Q: What does PBE give for Ce4Rh3 (I-43d)?
A: The average volume per atom is 23.6 Å^3/atom.

Q: What does r2SCAN give for Sr4P6ON12 (I-43m)?
A: The average volume per atom is 14.3 Å^3/atom.

Task: estimate the r2SCAN result for trigonal DyAl₂Si₂ (P3̄m1).
Answer: average volume per atom 19.9 Å^3/atom
In the lab, it shows a volume of 19.93 Å³/atom (diffraction).

Task: estimate the r2SCAN result for orthorhombic KVO₂(OH)₂ (Fdd2).
Answer: average volume per atom 13.4 Å^3/atom

Task: estimate the r2SCAN result for rhombohedral BiCu₃S₃ (R3m).
Answer: average volume per atom 18.4 Å^3/atom
When BiCu3S3 (P212121) is measured, the volume is 19.26 Å³/atom (diffraction).

Task: estimate the PBE result for PaAs (Fm-3m).
Answer: average volume per atom 24.2 Å^3/atom

Task: estimate the r2SCAN+rVV10 result for BaNH (I4mm).
Answer: average volume per atom 17.1 Å^3/atom

Task: estimate the r2SCAN result for huanzalaite (MgWO₄).
Answer: average volume per atom 10.9 Å^3/atom
In the lab, it shows a volume of 11.00 Å³/atom (diffraction).

Task: estimate the r2SCAN result for monoclinic WAs₂ (C2/m).
Answer: average volume per atom 17.0 Å^3/atom

Task: estimate the r2SCAN+rVV10 result for cubic Rb₂PtI₆ (Fm3̄m).
Answer: average volume per atom 38.8 Å^3/atom
Experiment gives it a volume of 39.20 Å³/atom (diffraction).

Q: What does r2SCAN give for HfCuGe2 (P4/nmm)?
A: The average volume per atom is 16.1 Å^3/atom.

Task: estimate the r2SCAN result for tetragonal Li₂URh₂ (I4/mmm).
Answer: average volume per atom 16.6 Å^3/atom

Q: What does r2SCAN+rVV10 give for NbReO6 (P4)?
A: The average volume per atom is 13.7 Å^3/atom.

Q: What does r2SCAN+rVV10 give for monoclinic BaIn₂GeTe₆ (C2/m)?
A: The average volume per atom is 37.6 Å^3/atom.

Q: What does r2SCAN give for hexagonal HoRu₃B₂ (P6/mmm)?
A: The average volume per atom is 13.0 Å^3/atom.
Measurements on it find a volume of 13.01 Å³/atom (diffraction).

Task: estimate the r2SCAN+rVV10 result for monoclinic YO(OH) (P2₁/m).
Answer: average volume per atom 10.9 Å^3/atom

Q: What does r2SCAN give for tetragonal Y₇Sn₃C₂ (I4/mmm)?
A: The average volume per atom is 25.0 Å^3/atom.

Q: What does r2SCAN give for LaIrAl4Si2 (P4/mmm)?
A: The average volume per atom is 18.3 Å^3/atom.

Task: estimate the PBE result for orthorhombic YRuB₂ (Pnma).
Answer: average volume per atom 12.5 Å^3/atom

Task: estimate the PBE result for orthorhombic NbRh₂ (Pnma).
Answer: average volume per atom 15.3 Å^3/atom

Q: What does PBEsol give for TiP2 (I4/mcm)?
A: The average volume per atom is 14.6 Å^3/atom.

Task: estimate the r2SCAN result for hexagonal Ti₅Nb₅Ge₆ (P6̄).
Answer: average volume per atom 16.5 Å^3/atom

Task: estimate the r2SCAN result for tetragonal ScCo₂B₂C (I4/mmm).
Answer: average volume per atom 9.9 Å^3/atom

Task: estimate the r2SCAN result for brizziite (NaSbO₃).
Answer: average volume per atom 13.0 Å^3/atom
Experiment gives NaSbO3 (R-3) a volume of 12.92 Å³/atom (diffraction).

Q: What does r2SCAN give for orthorhombic ScRhGe (Pnma)?
A: The average volume per atom is 16.6 Å^3/atom.

Q: What does PBE give for tetragonal LiMgHf₂Sb₂ (P4̄m2)?
A: The average volume per atom is 21.2 Å^3/atom.

Task: estimate the r2SCAN result for Pu3Mg4Ni4 (Immm).
Answer: average volume per atom 20.2 Å^3/atom

Task: estimate the r2SCAN result for tetragonal Nb₈AsSe (P4/nmm).
Answer: average volume per atom 18.5 Å^3/atom

Q: What does PBE give for ThOs (Pm-3m)?
A: The average volume per atom is 22.7 Å^3/atom.

Q: What does HSE06+D3 give for KHg2(SO3)Cl3 (Cmc21)?
A: The average volume per atom is 21.4 Å^3/atom.

Task: estimate the r2SCAN result for hexagonal LaPdTl (P6̄2m).
Answer: average volume per atom 24.6 Å^3/atom
As measured, it has a volume of 24.02 Å³/atom (diffraction).

Task: estimate the r2SCAN+rVV10 result for LiBa2YSi2 (P-4m2).
Answer: average volume per atom 29.6 Å^3/atom